Simulation summary

Task: estimate the HSE06 result for Hg3WN4 (space group I-42m) (-2% uniaxial strain along [001]).
Answer: calculated Eg^dir 1.523 eV

Q: What does HSE06 give for AuGaS₂ (space group P4₂/m, tetragonal)?
A: The calculated Eg^dir is 4.459 eV, the polycrystalline shear modulus in the Voigt-Reuss-Hill approximation is 5.67 GPa, the Young's modulus (Voigt–Reuss–Hill average) is 14.03 GPa, the C11 is 17.37 GPa, the C12 is -4.31 GPa and the C13 is 5.17 GPa.

Task: estimate the HSEsol result for CaNa₂I₄ (space group C2/m, monoclinic).
Answer: calculated Eg^dir 4.368 eV

Task: estimate the HSE12s result for iridium dinitride (space group P2₁/c, monoclinic) (-1% uniaxial strain along [010]).
Answer: calculated Eg^dir 1.719 eV

Task: estimate the SG4 result for C₂I₄ (space group P2₁/c, monoclinic) (at 2 GPa).
Answer: calculated Eg^dir 2.371 eV

Q: What does PBEsol+D3 give for H5PCl2 (space group Imm2)?
A: The calculated Eg^dir is 5.767 eV.

Task: estimate the PBEsol result for Rb₄AuI₂Cl (space group P1̄, triclinic).
Answer: calculated Eg^dir 3.198 eV

Q: What does r²SCANh give for Rb₂LaSbTe₃S (space group Pm, monoclinic)?
A: The calculated Eg^dir is 2.304 eV.

Q: What does HSE06 give for ordered Si₀.₁Ge₀.₉ (space group I4̄m2, tetragonal)?
A: The calculated Eg^dir is 0.976 eV.

Task: estimate the PBEsol result for Rb4O8ICl3 (space group Imm2) (+1% uniaxial strain along [010]).
Answer: calculated Eg^dir 1.405 eV

Q: What does evGW@r²SCAN give for CaLaAgS2Se (space group Cmcm)?
A: The calculated Eg^dir is 3.406 eV.

Task: estimate the vdW-DF2 result for wurtzite-stannite CZGeSe (+1.6% biaxial strain in the (100) plane) (remark: doubtful: the gap is so narrow that the bands may be crossed or inverted).
Answer: calculated Eg^dir 0.164 eV
In the lab, unstrained Cu2ZnGeSe4 (I-4) shows a band gap of 1.38 eV (powder, diffuse reflectance).

Task: estimate the HSE06 result for Mg₂Be₃SSe₄ (space group R3m, rhombohedral).
Answer: calculated Eg^dir 3.711 eV

Q: What does HSE06 give for magnesium metagermanate ilmenite (+1% uniaxial strain along [0001])?
A: The calculated Eg^dir is 6.114 eV, the reciprocal of the direction-averaged inverse hole effective mass is 1.532 m_0, the strain energy per atom is 0.753 meV per atom and the stress along the uniaxial loading direction (positive for tension) is 2.865 GPa.
In experiments on unstrained MgGeO3 (Pbca), the optical gap is 5.68 eV (polycrystal, 295 K, diffuse reflectance).

Task: estimate the r²SCAN50 result for C₁₀H₁₂O₈ (space group P1̄, triclinic) (at 1 GPa).
Answer: calculated Eg^dir 7.811 eV

Q: What does HSE06 give for GaPO4 (space group P6222)?
A: The calculated Eg^dir is 6.586 eV.
Measurements on GaPO4 (P3121) find a band gap of 7.1 eV.

Q: What does B3LYP give for corundum-type Mg4Ta2O9 (space group P-3c1) (-0.75% biaxial strain in the (0001) plane)?
A: The calculated Eg^dir is 6.346 eV.

Q: What does TPSSh give for AlH₂Br (space group C2/m, monoclinic)?
A: The calculated Eg^dir is 5.574 eV.

Q: What does GW (G0W0 from r²SCAN) give for Hg₂Be₃Se₃Te₂ (space group Cm, monoclinic) (+1% uniaxial strain along [010])?
A: The calculated Eg^dir is 1.614 eV.

Q: What does HSE06 give for Zn₃In₂Se₆ (space group R3, rhombohedral) (+2.25% uniaxial strain along [11-20])?
A: The calculated Eg^dir is 1.873 eV, the reciprocal of the direction-averaged inverse hole effective mass is 0.407 m_0, the strain energy per atom is 2.193 meV per atom and the stress along the uniaxial loading direction (positive for tension) is 1.257 GPa.

Task: estimate the HSE06+D3(BJ) result for HfSnS₄ (space group P3̄m1, trigonal).
Answer: calculated Eg^dir 2.516 eV

Q: What does WC give for Ba₃In₂O₆ (space group I4/mmm, tetragonal) (-2.4% biaxial strain in the (001) plane, other dimensions held)?
A: The calculated Eg^dir is 1.694 eV.

Q: What does HSE06+D3(BJ) give for CCl₃F₃Si (space group C2/m, monoclinic)?
A: The calculated Eg^dir is 7.746 eV and the reciprocal of the direction-averaged inverse hole effective mass is 2.521 m_0.

Task: estimate the HSE06 result for Al₂Hf₂O₇ (space group C2/m, monoclinic).
Answer: calculated Eg^dir 5.393 eV and reciprocal of the direction-averaged inverse hole effective mass 1.607 m_0